YAgGa2Al in I-4m2 was studied in PET-OMat-S (machine-learned potential), where its G_H equals 42.77 GPa, its Hill Young's modulus E_H equals 108.8 GPa, its second-order elastic constant C11 equals 124.9 GPa, its second-order elastic constant C12 equals 48.24 GPa, its second-order elastic constant C13 equals 55.73 GPa and its second-order elastic constant C33 equals 153.8 GPa.

Sr2OsO6 in No. 147 was studied in SevenNet-l3i5+D3(BJ) (machine-learned potential), where its G_H equals 32.33 GPa, its Hill Young's modulus E_H equals 86.45 GPa, its second-order elastic constant C11 equals 148.7 GPa, its second-order elastic constant C12 equals 62.97 GPa, its second-order elastic constant C13 equals 59.72 GPa and its second-order elastic constant C33 equals 134.7 GPa.

BaSr2Ca3As6 in No. 155 was studied in LDA, where its G_H equals 28.22 GPa, its Hill Young's modulus E_H equals 70.96 GPa, its highest phonon frequency at q = 0 for the cell used in the calculation equals 233.2 1/cm, its mixing enthalpy with respect to P-6m2 BaCaAs2 and P-6m2 SrCaAs2 equals 6.734 meV per atom, its Poisson's ratio (Voigt–Reuss–Hill average) equals 0.257 and its aggregate compressional wave velocity V_P equals 4.422 km s⁻¹.

Experimentally, HgTe (F-43m) at ambient pressure has a shear modulus of 14.6 GPa (290 K, Hill average from single-crystal stiffnesses), a Young's modulus of 39.4 GPa (290 K, Hill average from single-crystal stiffnesses), a C11 of 54.1 GPa (300 K), a C44 of 20.4 GPa (single crystal, 290 K) and a Poisson's ratio of 0.35 (290 K, Hill average from single-crystal stiffnesses). Experimentally, HgTe (zincblende, F-43m) at ambient pressure has a C12 of 38.1 GPa (290 K). Within PBEsol, cubic mercury(II) telluride in No. 216 (at 2 GPa) is found to have a G_H of 13.42 GPa, a Hill Young's modulus E_H of 37.07 GPa, a second-order elastic constant C11 of 61.64 GPa, a second-order elastic constant C12 of 47.06 GPa, a second-order elastic constant C44 of 20.18 GPa and a Poisson's ratio (Voigt–Reuss–Hill average) of 0.381.

Within PBEsol, Mg2Hg5Te7 in No. 160 is found to have a G_H of 13.14 GPa, a Hill Young's modulus E_H of 35.53 GPa, a second-order elastic constant C11 of 62.43 GPa, a second-order elastic constant C12 of 32.11 GPa, a second-order elastic constant C13 of 26.94 GPa and a second-order elastic constant C33 of 64.02 GPa.

Within PET-OMat-S (machine-learned potential), In2PSb in C2/m is found to have a G_H of 18.64 GPa, a Hill Young's modulus E_H of 49.74 GPa, a Poisson's ratio (Voigt–Reuss–Hill average) of 0.334, an aggregate compressional wave velocity V_P of 3.444 km s⁻¹, a polycrystalline transverse sound velocity of 1.718 km s⁻¹ and a θ_D^el of 195.9 K.

Ni2Ru3 in No. 166 was studied in MACE-MPA-0 (machine-learned potential), where its G_H equals 124.2 GPa, its Hill Young's modulus E_H equals 319.2 GPa, its second-order elastic constant C11 equals 468.5 GPa, its second-order elastic constant C12 equals 182.4 GPa, its second-order elastic constant C13 equals 133.2 GPa and its second-order elastic constant C33 equals 410.6 GPa.

Li5PS in P4/mmm was studied in PET-MAD-S 1.6+D3(BJ) (machine-learned potential), where its G_H equals 42.45 GPa, its Hill Young's modulus E_H equals 95.89 GPa, its second-order elastic constant C11 equals 115.6 GPa, its second-order elastic constant C12 equals -5.77 GPa, its second-order elastic constant C13 equals 23.48 GPa and its second-order elastic constant C33 equals 75.43 GPa.

Cu2Al3 in No. 164 was studied in PET-OMAD-S (machine-learned potential), where its G_H equals 44.84 GPa, its Hill Young's modulus E_H equals 117.9 GPa, its second-order elastic constant C11 equals 175.8 GPa, its second-order elastic constant C12 equals 83.98 GPa, its second-order elastic constant C13 equals 56.52 GPa and its second-order elastic constant C33 equals 207.2 GPa.

Within PBEsol, Ag2HgSiSe4 in No. 31 is found to have a G_H of 14.92 GPa, a Hill Young's modulus E_H of 41.04 GPa, a Poisson's ratio (Voigt–Reuss–Hill average) of 0.375, an aggregate compressional wave velocity V_P of 3.438 km s⁻¹, a polycrystalline transverse sound velocity of 1.538 km s⁻¹ and a θ_D^el of 176.6 K.

Within PET-OMAD-S (machine-learned potential), InAl4As3Sb2 in No. 44 is found to have a G_H of 29.02 GPa, a Hill Young's modulus E_H of 74.29 GPa, a Poisson's ratio (Voigt–Reuss–Hill average) of 0.280, a Vickers hardness (empirical model) of 4.382 GPa, an aggregate compressional wave velocity V_P of 4.667 km s⁻¹ and a polycrystalline transverse sound velocity of 2.580 km s⁻¹.

Within PET-MAD-S 1.6 (machine-learned potential), V5Au in Cmmm is found to have a G_H of 63.28 GPa, a Hill Young's modulus E_H of 169.2 GPa, a Poisson's ratio (Voigt–Reuss–Hill average) of 0.337, an aggregate compressional wave velocity V_P of 5.343 km s⁻¹, a polycrystalline transverse sound velocity of 2.651 km s⁻¹ and a θ_D^el of 368.6 K.

Within MACE-MPA-0 (machine-learned potential), Zr2CrZn3 in No. 166 is found to have a G_H of 42.80 GPa, a Hill Young's modulus E_H of 111.4 GPa, a second-order elastic constant C11 of 133.6 GPa, a second-order elastic constant C12 of 71.13 GPa, a second-order elastic constant C13 of 64.34 GPa and a second-order elastic constant C33 of 178.1 GPa.

Within PET-OMat-S (machine-learned potential), WTaRuNi in No. 47 is found to have a G_H of 77.71 GPa, a Hill Young's modulus E_H of 211.2 GPa, a Poisson's ratio (Voigt–Reuss–Hill average) of 0.358, an aggregate compressional wave velocity V_P of 4.866 km s⁻¹, a polycrystalline transverse sound velocity of 2.285 km s⁻¹ and a θ_D^el of 313.1 K.

Mg3Ca in No. 225 was studied in PET-OMAD-S (machine-learned potential), where its G_H equals 15.52 GPa, its Hill Young's modulus E_H equals 39.75 GPa, its second-order elastic constant C11 equals 37.67 GPa, its second-order elastic constant C12 equals 26.41 GPa, its second-order elastic constant C44 equals 29.72 GPa and its Poisson's ratio (Voigt–Reuss–Hill average) equals 0.280.

Within PET-OMat-S+D3(BJ) (machine-learned potential), AsSBr in No. 2 (remark: doubtful: the cell is unstable against strain in DFT) is found to have a G_H of 8.89 GPa, a Hill Young's modulus E_H of 23.36 GPa and a Poisson's ratio (Voigt–Reuss–Hill average) of 0.313.

B1 calcium monoselenide was studied in PET-OMAD-S (machine-learned potential), where its G_H equals 32.33 GPa, its Hill Young's modulus E_H equals 79.14 GPa, its second-order elastic constant C11 equals 111.3 GPa, its second-order elastic constant C12 equals 16.01 GPa, its second-order elastic constant C44 equals 24.83 GPa and its highest phonon frequency at q = 0 for the cell used in the calculation equals 191.8 1/cm.

InGaAlBSb4 in No. 6 was studied in PET-OMat-S (machine-learned potential), where its G_H equals 25.62 GPa, its Hill Young's modulus E_H equals 65.61 GPa, its highest phonon frequency at q = 0 for the cell used in the calculation equals 468.7 1/cm, its mixing enthalpy with respect to Amm2 InGaAl2Sb4 and Amm2 InGaB2Sb4 equals 29.78 meV per atom, its Poisson's ratio (Voigt–Reuss–Hill average) equals 0.281 and its Vickers hardness (empirical model) equals 3.868 GPa.

As measured, Lu2Si2O7 (C2/m) has a Young's modulus of 198 GPa (beta (type C), ceramic, 300 K, nanoindentation). β-lutetium disilicate was studied in PBEsol, where its G_H equals 65.48 GPa, its Hill Young's modulus E_H equals 172.0 GPa, its highest phonon frequency at q = 0 for the cell used in the calculation equals 1088 1/cm, its Poisson's ratio (Voigt–Reuss–Hill average) equals 0.313, its aggregate compressional wave velocity V_P equals 6.220 km s⁻¹ and its polycrystalline transverse sound velocity equals 3.243 km s⁻¹.

Within SevenNet-0 (machine-learned potential), BaGa2 in Fd-3m is found to have a G_H of 9.57 GPa, a Hill Young's modulus E_H of 26.23 GPa, a second-order elastic constant C11 of 48.76 GPa, a second-order elastic constant C12 of 26.01 GPa, a second-order elastic constant C44 of 8.53 GPa and a Poisson's ratio (Voigt–Reuss–Hill average) of 0.370.

Na8SeS3 in Pm-3m was studied in PET-MAD-S 1.6+D3(BJ) (machine-learned potential), where its G_H equals 18.83 GPa, its Hill Young's modulus E_H equals 46.44 GPa, its highest phonon frequency at q = 0 for the cell used in the calculation equals 257.7 1/cm, its mixing enthalpy with respect to Fm-3m Na2S and Fm-3m Na2Se equals 2.789 meV per atom, its Poisson's ratio (Voigt–Reuss–Hill average) equals 0.233 and its aggregate compressional wave velocity V_P equals 5.004 km s⁻¹.

Within PET-MAD-S 1.6 (machine-learned potential), ZrSc3In2Al2 in I4mm is found to have a G_H of 44.40 GPa, a Hill Young's modulus E_H of 110.4 GPa, a highest phonon frequency at q = 0 for the cell used in the calculation of 303.6 1/cm, a mixing enthalpy with respect to P4/mmm Zr2InAl and P4/mmm Sc2InAl of 10.10 meV per atom, a Poisson's ratio (Voigt–Reuss–Hill average) of 0.243 and an aggregate compressional wave velocity V_P of 5.056 km s⁻¹.

Within PET-OMAD-S (machine-learned potential), scandium orthoniobate in No. 12 is found to have a G_H of 49.72 GPa, a Hill Young's modulus E_H of 134.9 GPa, a Poisson's ratio (Voigt–Reuss–Hill average) of 0.356, an aggregate compressional wave velocity V_P of 7.361 km s⁻¹, a polycrystalline transverse sound velocity of 3.479 km s⁻¹ and a θ_D^el of 488.3 K.

La3CoSb in No. 221 was studied in MACE-MPA-0 (machine-learned potential), where its G_H equals 15.82 GPa, its Hill Young's modulus E_H equals 42.59 GPa, its Poisson's ratio (Voigt–Reuss–Hill average) equals 0.346, its aggregate compressional wave velocity V_P equals 3.130 km s⁻¹, its polycrystalline transverse sound velocity equals 1.517 km s⁻¹ and its θ_D^el equals 165.5 K.

Within PET-OMat-S (machine-learned potential), CrFeCoSn in No. 216 is found to have a G_H of 36.95 GPa, a Hill Young's modulus E_H of 101.7 GPa, a second-order elastic constant C11 of 156.8 GPa, a second-order elastic constant C12 of 128.0 GPa, a second-order elastic constant C44 of 67.94 GPa and a Poisson's ratio (Voigt–Reuss–Hill average) of 0.377.

Within PET-MAD-S 1.6 (machine-learned potential), Ca2AuO2Cl in No. 166 is found to have a G_H of 22.57 GPa, a Hill Young's modulus E_H of 60.53 GPa, a second-order elastic constant C11 of 99.92 GPa, a second-order elastic constant C12 of 51.15 GPa, a second-order elastic constant C13 of 39.77 GPa and a second-order elastic constant C33 of 109.6 GPa.

Ba4Zn3AgGe4 in No. 121 was studied in PET-OMat-S (machine-learned potential), where its G_H equals 18.45 GPa, its Hill Young's modulus E_H equals 46.77 GPa, its second-order elastic constant C11 equals 70.95 GPa, its second-order elastic constant C12 equals 16.35 GPa, its second-order elastic constant C13 equals 20.56 GPa and its second-order elastic constant C33 equals 48.06 GPa.

Ta2Nb2Au in No. 12 was studied in MACE-MPA-0 (machine-learned potential), where its G_H equals 52.58 GPa, its Hill Young's modulus E_H equals 143.5 GPa, its highest phonon frequency at q = 0 for the cell used in the calculation equals 166.0 1/cm, its mixing enthalpy with respect to I4/m Ta4Au and I4/m Nb4Au equals -2.315 meV per atom, its Poisson's ratio (Voigt–Reuss–Hill average) equals 0.365 and its aggregate compressional wave velocity V_P equals 4.243 km s⁻¹.

V4C3 in C2/m was studied in PET-MAD-S 1.6 (machine-learned potential), where its G_H equals 132.1 GPa, its Hill Young's modulus E_H equals 331.5 GPa, its energy relative to the Cmmm phase equals 51.65 meV per atom, its Poisson's ratio (Voigt–Reuss–Hill average) equals 0.255, its aggregate compressional wave velocity V_P equals 8.333 km s⁻¹ and its polycrystalline transverse sound velocity equals 4.782 km s⁻¹.

Within PET-OMAD-S+D3(BJ) (machine-learned potential), Hf3S4Se2 in No. 8 is found to have a G_H of 32.52 GPa, a Hill Young's modulus E_H of 78.73 GPa, a highest phonon frequency at q = 0 for the cell used in the calculation of 320.4 1/cm and a Poisson's ratio (Voigt–Reuss–Hill average) of 0.210.

Within SevenNet-l3i5+D3(BJ) (machine-learned potential), KRbCdZn2Se4 in No. 8 is found to have a G_H of 12.99 GPa, a Hill Young's modulus E_H of 34.00 GPa, a Poisson's ratio (Voigt–Reuss–Hill average) of 0.309, an aggregate compressional wave velocity V_P of 3.120 km s⁻¹, a polycrystalline transverse sound velocity of 1.641 km s⁻¹ and a θ_D^el of 184.1 K.

Within PBEsol, NaScGeO4 in No. 82 is found to have a G_H of 16.86 GPa, a Hill Young's modulus E_H of 44.33 GPa, a second-order elastic constant C11 of 53.18 GPa, a second-order elastic constant C12 of 27.59 GPa and a second-order elastic constant C13 of 34.96 GPa.